Calculated properties

compound, symmetry, system, measured, theory, remark, result
NbW₂S₅Se, -, "2D sheet, uniaxial ε = -1.5% along the shortest lattice translation", -, PBE, -, in-plane strain perpendicular to the loading direction 0.347 %
trigonal CaCd₂As₂, #164, biaxially strained by +3% in the (0001) plane, -, PBE, -, strain energy per atom 13.82 meV/atom; ⟨σ∥⟩ (tension positive) 2.965 GPa
rhombohedral AuAlI₄, #166, -, -, LDA, -, DOS within ~0.2 eV of EF 0.823 states/eV per atom
graphite (C), P63/mmc, -, "a = 2.461, c = 6.708 Å (graphite)", rVV10, doubtful, unit-cell parameter c 6.733 Å
rhombohedral RbSn₂N₃O₁₂, #148, -, -, MACE-MPA-0 (machine-learned potential), -, bulk elastic modulus 80 GPa
CdZnCl4, C2/m, -1.2% biaxial strain in the (100) plane, -, PBE+D3(BJ), -, cell volume per atom 22.8 Å³ per atom
rhombohedral La₂InGaO₆, #146, -, -, MACE-MPA-0 (machine-learned potential), -, cell volume per atom 14.5 Å³ per atom
hexagonal zinc monoselenide, -, biaxially strained by +1% in the (0001) plane, unstrained ZnSe (P63mc): volume 22.39 Å³/atom (diffraction), PET-OMAD-S+D3(BJ) (machine-learned potential), -, cell volume per atom 22.0 Å³ per atom
hexagonal WReS₄, #187, -, -, rev-vdW-DF2, -, DOS within ~0.2 eV of EF 0.610 states/eV per atom
cubic KSrLaTeO₆, #216, -, -, PBE, -, ΔHf -1.92 eV per atom
CuNiRh2F12, P-1, -, -, PET-OMat-S (machine-learned potential), -, bulk elastic modulus 37 GPa
monoclinic MgZn₃O₄, #8, -, -, rigid-ion Morse (force field), -, cell volume per atom 11.7 Å³ per atom
FeGeSi, Fmmm, -1.5% biaxial strain in the (001) plane, -, LDA, -, total magnetic moment per atom 0.00 μ_B/atom
orthorhombic BaTiTe₂H₂, #25, biaxially strained by +2.25% in the (100) plane, -, PBE, without LO-TO splitting, highest Γ-point phonon frequency 1261 cm-1
tetragonal BaCu₂S₂, -, [100] axis strained uniaxially by +1%, -, PET-MAD-S 1.6 (machine-learned potential), -, strain energy per atom 0.782 meV/atom; uniaxial stress (tension positive) 1.282 GPa
orthorhombic boron thiophosphate (BPS₄), #23, -, -, rev-vdW-DF2, -, lowest optical phonon frequency at Γ (imaginary shown as negative) 86.27 cm-1
HfWN2, P-6m2, -, -, PBEsol, -, cell volume per atom 10.8 Å³ per atom
trigonal AgPd₂AuIn₂, #156, biaxially strained by +1.6% in the (112̄0) plane, -, PBEsol, -, DOS within ~0.2 eV of EF 0.386 states/eV per atom; strain energy per atom 4.470 meV/atom; ⟨σ∥⟩ (tension positive) 2.536 GPa
tetragonal ZrWTe₈, #89, -, -, rVV10, -, DOS within ~0.2 eV of EF 0.280 states/eV per atom
tetragonal tungstia (WO₃), #129, +1.5% [001]/[110] shear strain, "unstrained WO3 (P21/c): electron mass 0.9 m_e (298 K, approximate value)", PBE, doubtful, electron effective mass m* 0.25 m_0
Al3B5N8, Imm2, -, -, PBEsol, doubtful: it includes the strain energy of another functional's geometry, ΔHf -0.79 eV per atom
monoclinic TaNb₃N₄, #5, +0.75% [100]/[001] shear strain, -, PBE, "doubtful: the k-points may have missed a band edge, or a crossing of bands", calculated VBM–CBM gap 0.39 eV
trigonal In₅AlP₄As₂, #156, -, -, GFN1-xTB (tight binding), without LO-TO splitting, highest Γ-point phonon frequency 408 cm-1
hexagonal WSeTe, #187, -, -, LDA, doubtful: it includes the strain energy of another functional's geometry, ΔHf -0.31 eV per atom
orthorhombic Sr₂HfTiO₆, #25, [100] axis strained uniaxially by +2.25%, -, PBEsol, -, strain energy per atom 5.426 meV/atom; uniaxial stress (tension positive) 6.111 GPa
monoclinic MnFe₂, #12, biaxially strained by -0.8% in the (010) plane, -, PBEsol, -, cell volume per atom 10.3 Å³ per atom
GeSb2Te4, -, sheet, -, HSEsol, doubtful, electron affinity 4.89 eV
hexagonal MoFeB, #189, -, -, MACE-MPA-0 (machine-learned potential), -, polycrystalline shear modulus in the Voigt-Reuss-Hill approximation 122.7 GPa; Hill-averaged Young's modulus 318.3 GPa; elastic stiffness c11 397.3 GPa; elastic stiffness c12 138.5 GPa; elastic stiffness c13 234.2 GPa; elastic stiffness c33 359.4 GPa
monoclinic Ga₄AlAs₅, #8, [010] axis strained uniaxially by -1%, "Al0.2Ga0.8As (alloy, F-43m): band gap 1.76 eV (film, low temperature, -400 mV bias, photocurrent onset)", PBE0@PBE, -, calculated VBM–CBM gap 1.76 eV
CdHfAs2O8, I-4m2, -, -, CHGNet 0.3.0 (machine-learned potential), -, cell volume per atom 12.6 Å³ per atom
In2GaYN4, Pm, -2% uniaxial strain along [001], -, HSE06@PBE, -, calculated min. direct gap 1.714 eV
monoclinic SnSi₂Ge₃, #8, Imm2 atomic arrangement, -, r2SCAN, -, D_calc 4.632 g/cc; ⟨dNN⟩ 2.432 Å